DFT results

Formula, Symmetry, System, Theory, Result, measured
WCr, No. 221, -, PBEsol, calculated density 14.57 g/cm3; mean nearest-neighbour (NN) spacing 2.594 angstrom; mean separation ⟨d⟩ between chromium and its 8 closest neighbors 2.594 angstrom; mean separation ⟨d⟩ between tungsten and its 8 closest neighbors 2.594 angstrom, -
rutile GeO2, P42/mnm, -, PBEsol, calculated density 6.144 g/cm3; mean nearest-neighbour (NN) spacing 1.885 angstrom; a-axis length 4.426 angstrom; c-axis lattice parameter 2.887 angstrom; mean bond length between the Ge site and its 6 nearest neighbours 1.896 angstrom, "density = 6.28 g/cm³ (rutile, 298 K), a = 4.396 Å (298 K, X-ray powder diffraction)"
antifluorite rubidium selenide, -, +1.5% biaxial strain in the (001) plane, r2SCAN, calculated density 3.122 g/cm3; mean nearest-neighbour (NN) spacing 3.508 angstrom; shortest Rb–neighbor distance in the first coordination shell 3.508 angstrom; first-shell Rb bond distance (max.) 3.508 angstrom; strain perpendicular to the (001) plane -1.159 %, "unstrained Rb2Se (cubic, Fm-3m): density = 3.22 g/cm³ (298 K)"
Na2Te, Fm-3m, -, PBEsol, calculated density 3.023 g/cm3; mean nearest-neighbour (NN) spacing 3.140 angstrom; a-axis length 7.252 angstrom; mean bond length between the Na site and its 4 nearest neighbours 3.140 angstrom, "density = 2.9 g/cm³, a = 7.329 Å (antifluorite)"
AlY2N3, No. 164, -, PBEsol, calculated density 5.551 g/cm3; mean nearest-neighbour (NN) spacing 2.281 angstrom; a-axis length 3.284 angstrom; c-axis lattice parameter 7.902 angstrom; mean bond length between the Y site and its 6 nearest neighbours 2.370 angstrom, -
HfMoVC2, R3m, -, PBEsol, calculated density 9.831 g/cm3; mean nearest-neighbour (NN) spacing 2.114 angstrom; a-axis length 3.088 angstrom; c-axis lattice parameter 21.44 angstrom; mean bond length between the Mo site and its 3 nearest neighbours 2.062 angstrom, -
La4P3Te, No. 221, -, PBEsol, calculated density 5.711 g/cm3; mean nearest-neighbour (NN) spacing 3.044 angstrom; a-axis length 6.088 angstrom; mean separation ⟨d⟩ between tellurium and its 6 closest neighbors 3.044 angstrom; mean separation ⟨d⟩ between phosphorus and its 6 closest neighbors 3.044 angstrom, -
hexagonal Ag2O, P-3m1, -, PBEsol, calculated density 9.373 g/cm3; mean nearest-neighbour (NN) spacing 2.296 angstrom; a-axis length 3.085 angstrom; c-axis lattice parameter 4.980 angstrom; mean bond length between the O site and its 6 nearest neighbours 2.296 angstrom, "a = 3.072, c = 4.941 Å (anti-CdI2 type, high-temperature/high-pressure form); Ag2O (cubic, Pn-3m): density = 7.22 g/cm³ (298 K)"
TaNbC, P3m1, -, r2SCAN, calculated density 11.33 g/cm3; mean nearest-neighbour (NN) spacing 2.191 angstrom; a-axis length 3.121 angstrom; c-axis lattice parameter 4.963 angstrom; mean bond length between the Nb site and its 3 nearest neighbours 2.203 angstrom, -
AgIrW2, No. 25, -, PBEsol, calculated density 18.29 g/cm3; mean nearest-neighbour (NN) spacing 2.753 angstrom; a-axis length 2.755 angstrom; b lattice parameter 4.486 angstrom; c-axis lattice parameter 4.904 angstrom; mean bond length between the Ag site and its 12 nearest neighbours 2.780 angstrom, -
YP, Fm-3m, -, PBEsol, calculated density 4.527 g/cm3; mean nearest-neighbour (NN) spacing 2.801 angstrom; a-axis length 5.603 angstrom; mean bond length between the P site and its 6 nearest neighbours 2.801 angstrom, "density = 4.388 g/cm³ (X-ray), a = 5.661 Å (X-ray diffraction)"
MgCaGe, No. 216, -, PBEsol, calculated density 3.009 g/cm3; mean nearest-neighbour (NN) spacing 2.906 angstrom; mean separation ⟨d⟩ between magnesium and its 4 closest neighbors 2.906 angstrom; mean separation ⟨d⟩ between calcium and its 4 closest neighbors 2.906 angstrom, -
GaIn2N3, No. 164, -, PBEsol, calculated density 8.249 g/cm3; mean nearest-neighbour (NN) spacing 2.231 angstrom; a-axis length 3.184 angstrom; c-axis lattice parameter 7.827 angstrom; mean bond length between the Ga site and its 6 nearest neighbours 2.175 angstrom, -
antifluorite magnesium stannide, -, +3% biaxial strain in the (001) plane, PBEsol, calculated density 3.490 g/cm3; mean nearest-neighbour (NN) spacing 2.959 angstrom; shortest Sn–neighbor distance in the first coordination shell 2.959 angstrom; first-shell Sn bond distance (max.) 2.959 angstrom; strain perpendicular to the (001) plane -2.241 %, unstrained Mg2Sn (Fm-3m): density = 3.53 g/cm³ (298 K)
AgCuPt2, No. 123, -, r2SCAN, calculated density 15.59 g/cm3; mean nearest-neighbour (NN) spacing 2.733 angstrom; a-axis length 3.865 angstrom; c-axis lattice parameter 4.003 angstrom; mean bond length between the Ag site and its 12 nearest neighbours 2.766 angstrom, -
Be (beryllium), No. 194, -, PBEsol, calculated density 1.904 g/cm3; mean nearest-neighbour (NN) spacing 2.204 angstrom; a-axis length 2.261 angstrom; c-axis lattice parameter 3.551 angstrom; mean bond length between the Be site and its 12 nearest neighbours 2.232 angstrom, "density = 1.85 g/cm³ (HCP, 298 K), a = 2.28, c = 3.58 Å (hcp, 298 K)"